According to DFT (r2SCAN), In<sub>3</sub>VO<sub>6</sub> [R-3] has a theoretical band gap of 0.2 eV. According to hybrid DFT (HSE06), CsCu<sub>2</sub>Se<sub>3</sub> [Cmcm] has a theoretical band gap of 0.0 eV. According to DFT (r2SCAN), HfTaBe4 [P6/mmm] has a theoretical band gap of 0.0 eV. According to DD-RSH-CAM, Pb<sub>15</sub>Tm<sub>8</sub>SnSb<sub>8</sub>O<sub>48</sub> [P1] (remark: 4f levels left out) has a theoretical band gap of 4.1 eV. When BaMoO4 (I41/a) is measured, the optical gap is 4.47 eV (scheelite, powder, ball-milled 30 min at 850 rpm, crystallite size 27 nm, UV-Vis absorption). According to hybrid DFT (HSE06), scheelite-type BaMoO<sub>4</sub> has a theoretical band gap of 5.7 eV. Experimentally, Zr0.25Nb0.75 (alloy) has a band gap of 0 eV (metallic, no gap). At the DFT (r2SCAN) level, ZrNb<sub>3</sub> [Immm] shows a theoretical band gap of 0.0 eV. According to hybrid DFT (HSE06), murdochite-type Mg<sub>6</sub>MnO<sub>8</sub> has a theoretical band gap of 4.6 eV. According to hybrid DFT (HSE06), perovskite MnVO<sub>3</sub> [Pnma] has a theoretical band gap of 1.9 eV. According to hybrid DFT (HSE06), Cs<sub>3</sub>Tb<sub>2</sub>Br<sub>9</sub> [R-3c] (remark: 4f levels left out) has a theoretical band gap of 5.1 eV. At the hybrid DFT (HSE06) level, SrPbCl<sub>2</sub>F<sub>2</sub> [P4mm] shows a theoretical band gap of 5.2 eV. According to DD-r²SCANH with spin-orbit coupling, TlScF<sub>6</sub> [R-3] has a theoretical band gap of 8.7 eV. When Al5C3N (alloy, P63/mmc) is measured, the band gap is 2.2 eV. According to hybrid DFT (HSE06), Al<sub>5</sub>C<sub>3</sub>N [P6<sub>3</sub>mc] has a theoretical band gap of 1.6 eV. According to r²SCAN+rVV10, Ag<sub>4</sub>CdGe<sub>2</sub>S<sub>7</sub> [Cc] has a theoretical band gap of 1.1 eV. As measured, BaZn(BO3)F (P-6) has an optical gap of 5.56 eV (UV cut-off). According to hybrid DFT (HSE06), BaZn(BO3)F [P-6] has a theoretical band gap of 5.4 eV. According to r²SCANh, Ag<sub>7</sub>MgCd<sub>4</sub>Ge<sub>4</sub>S<sub>16</sub> [P1] has a theoretical band gap of 0.0 eV. According to hybrid DFT (HSE06), La<sub>3</sub>InTe<sub>6</sub> [Pnnm] has a theoretical band gap of 0.8 eV. Experiment gives CaTiO3 (Pnma) a band gap of 3.51 eV (powder, 295 K, UV-vis). According to DD-r²SCANH, orthorhombic CaTiO3 [Pnma] has a theoretical band gap of 4.3 eV. At the G0W0 with spin-orbit coupling level, W<sub>2</sub>NCl<sub>9</sub> [P2<sub>1</sub>/c] shows a theoretical band gap of 2.9 eV. At the an optimally tuned hybrid with spin-orbit coupling level, RbScO2 [P63/mmc] shows a theoretical band gap of 5.9 eV. At the DFT (r2SCAN) level, Zr<sub>4</sub>GaC<sub>2</sub> [Cmcm] shows a theoretical band gap of 0.0 eV. At the DFT (r2SCAN) level, Sr<sub>2</sub>IrTaO<sub>6</sub> [C2/m] shows a theoretical band gap of 1.9 eV. According to GW (G₀W₀@r²SCAN), fergusonite LuTaO<sub>4</sub> [C2/c] (start: r²SCAN) has a theoretical band gap of 6.3 eV. According to DD-r²SCANH, CaBe2P2 [P-3m1] has a theoretical band gap of 1.6 eV. When NaInS2 (R-3m) is measured, the band gap is 2.3 eV. At the an optimally tuned hybrid with spin-orbit coupling level, NaInS<sub>2</sub> [Pna2<sub>1</sub>] shows a theoretical band gap of 4.0 eV.